Calculated properties

formula & symmetry & system & functional & calculated max. energy gap near E$_{F}$ [eV] & calculated energy separation between the highest filled and lowest empty states [eV] & experiment \\
\hline
anatase-type tin dioxide & - & - & mBJ & 3.327 & 3.327 & SnO2 (rutile, P42/mnm): band gap 3.8 eV (powder, UV-vis-NIR diffuse reflectance) \\
4H-zinc sulfide & - & In substitutional on Zn (site 1 of 2), 1 in every 16 substituted & HSE06 & 2.313 & 0.000 & undoped ZnS (4H, P63mc): band gap 3.85 eV \\
LiNbO3-type zinc metagermanate & R3c & - & HSE06 & 3.500 & 3.500 & - \\
B6As & R-3m & Si substituting for B (next to 6 B), 1 in 24 & PBE+D3(BJ) & 2.059 & 0.000 & undoped B6As (R-3m): band gap 3.47 eV \\
orthorhombic boron nitride (BN) & Cmc2$_{1}$ & biaxially strained by +1.6% in the (11$\bar{2}$0) plane & HSE06@PBE & 6.518 & 6.518 & unstrained BN (hexagonal layered, P63/mmc): band gap 6.08 eV (two-photon excitation spectroscopy) \\
SnZnTe2 & R3m & In substituting for Zn, 1 in 7 & PBE+D3 & 0.383 & 0.000 & - \\
Mg4CdZnO6 & P-3m1 & neutral Zn-on-Cd antisite, 48-atom cell & HSE06@PBE & 4.135 & 4.135 & - \\
trigonal Li$_{3}$Ag$_{3}$Cl$_{5}$Br & P3m1 & - & HSE06 & 2.931 & 2.931 & - \\